{"formula": "Fe₂P (iron phosphide)", "sg": "P4/nmm, no. 129", "xc": "WC", "magnetic moment per atom [Bohr magnetons per atom]": 0.88, "experiment": "Fe2P (P-62m): net moment 0.98 μB/atom (by magnetisation measurements, on a single crystal)"}
{"formula": "gamma′-GaNi₃", "xc": "AM05", "magnetic moment per atom [Bohr magnetons per atom]": 0.19, "experiment": "GaNi3 (Pm-3m): saturation moment per atom 0.122 μB (doped with 1 at.% Fe; printed per Fe atom, magnetization)"}
{"formula": "Na₂CoFeO₄ (sodium cobalt iron oxide)", "sg": "P3̄m1, no. 164", "xc": "PBEsol", "magnetic moment per atom [Bohr magnetons per atom]": 0.61}
{"formula": "EuPtAlGa2", "sg": "Imm2", "xc": "optB86b-vdW+U", "magnetic moment per atom [Bohr magnetons per atom]": 1.41}
{"formula": "Co-Fe compound Co₃Fe", "sg": "Pm3̄m, no. 221", "xc": "optB88-vdW", "magnetic moment per atom [Bohr magnetons per atom]": 1.82}
{"formula": "Cr₂Si (chromium silicide)", "sg": "P3̄m1, no. 164", "xc": "PBE", "remark": "doubtful", "magnetic moment per atom [Bohr magnetons per atom]": 0.63}
{"formula": "scheelite-type KO₄Ru", "xc": "PBEsol", "magnetic moment per atom [Bohr magnetons per atom]": 0.17}
{"formula": "Be-Mn-Au-Hg compound Be₃MnAu₃Hg", "sg": "R3, no. 146", "case": "+1.5% equibiaxial strain in (0001)", "xc": "PBEsol", "magnetic moment per atom [Bohr magnetons per atom]": 0.00}
{"formula": "HfVO₄ (hafnium vanadium oxide)", "sg": "Cmmm, no. 65", "case": "under uniaxial strain of +2.25% in the [001] direction", "xc": "PBEsol", "magnetic moment per atom [Bohr magnetons per atom]": 0.17}
{"formula": "Li2V3InO8", "sg": "C2/m", "xc": "r2SCAN", "magnetic moment per atom [Bohr magnetons per atom]": 0.29}
{"formula": "Rb2Mn6O13", "sg": "C2/m", "xc": "PBE+U", "magnetic moment per atom [Bohr magnetons per atom]": 0.86}
{"formula": "CrZnTe₂ (chromium zinc telluride)", "sg": "R3̄m, no. 166", "xc": "r2SCAN", "remark": "not the ground state", "magnetic moment per atom [Bohr magnetons per atom]": 0.93}